Calculated properties

Measurements on the (110) surface of Ga1 Sb1 (F-43m) find an ionisation energy of 4.91 eV ((110) face). At the DFT-PBE level, the Ga1 Sb1(110) surface (d_slab = 8.8 Å) shows an ionization energy of 4.56 eV.
According to DFT (LDA), the Al1 Cu1(11-20) surface (space group R-3m) (d_slab = 9.6 Å) has a work function of 4.29 eV.
At the PBE+rVV10L level, TiVGeSi3 (space group C2) (remark: doubtful: it includes the strain energy of another functional's geometry) shows a formation energy of -0.46 eV/atom.
At the DFT-PBEsol level, a neutral O vacancy (site 3 of 4) in CdZn3O4 (space group P3m1) (32-atom cell) shows a mean outward shift of the defect site's first shell of neighbours of -0.153 Å and a largest shift of a host atom of 0.287 Å.